First-principles data

## Ga₂AlP₂As (I4̄m2), (100) surface plane, 3.9 Å thick film
HSE06@PBE results
conduction band minimum below the vacuum level: 3.4 eV

## 2H-WS₂, isolated sheet, 3 monolayers
DFT (LDA) results
conduction band minimum below the vacuum level: 4.3 eV
observed: WS2 (R3m): electron affinity = 3.62 eV (film, 1 layer, inverse photoemission with UPS)

## In₅NP₂As₂ (R3m), (112̄0) surface plane, 4.2 Å thick film
DFT-PBE results
conduction band minimum below the vacuum level: 3.8 eV

## In₃P₂As (P3m1), (112̄0) surface plane, 4.2 Å thick film
DFT (LDA) results
conduction band minimum below the vacuum level: 3.8 eV

## Sb₂S₃ (R3̄m), isolated sheet, 2 monolayers
r²SCAN+D3(BJ) results
conduction band minimum below the vacuum level: 5.0 eV

## KSbS₂ (C2/c), (001) surface plane, 14.6 Å thick film
LAK results
conduction band minimum below the vacuum level: 3.2 eV

## KCaCO₃F (P6̄m2), (112̄0) surface plane, 7.7 Å thick film
DFT (r2SCAN) results
conduction band minimum below the vacuum level: 1.4 eV

## BaLa₂HfO₆ (P2₁/c), (001) surface plane, 13.1 Å thick film
WC results
conduction band minimum below the vacuum level: 0.5 eV

## rutile GeO₂, (100) surface plane, 11.2 Å thick film
DFT-PBE results
conduction band minimum below the vacuum level: 6.5 eV

## ferroelectric LiTaO₃ (R3c), (112̄0) surface plane, 10.4 Å thick film
r²SCAN+D3(BJ)-ATM results
conduction band minimum below the vacuum level: 3.2 eV

## wurtzite AlAs, (101̄0) surface plane, 10.5 Å thick film
PBE+D3(BJ) results
conduction band minimum below the vacuum level: 3.8 eV
observed: AlAs (F-43m): electron affinity = 3.5 eV (300 K)

## thenardite (Na₂SO₄), (001) surface plane, 12.3 Å thick film
WC results
conduction band minimum below the vacuum level: 1.8 eV

## MgO, (001) surface plane, 10.6 Å thick film
DFT-PBE results
conduction band minimum below the vacuum level: 1.7 eV
observed: MgO (Fm-3m): electron affinity = 1 eV

## Bi₄S₃Te₃ (C2/m), isolated sheet, 2 monolayers
r²SCAN+D4 results
conduction band minimum below the vacuum level: 4.9 eV

## TiAsI (P3m1), sheet, 1 layer
DFT (LDA) results
remark: doubtful
conduction band minimum below the vacuum level: 4.8 eV

## Ga₂TeSe (R3m), isolated sheet, 2 monolayers
r²SCAN+D3(BJ) results
remark: doubtful
conduction band minimum below the vacuum level: 4.5 eV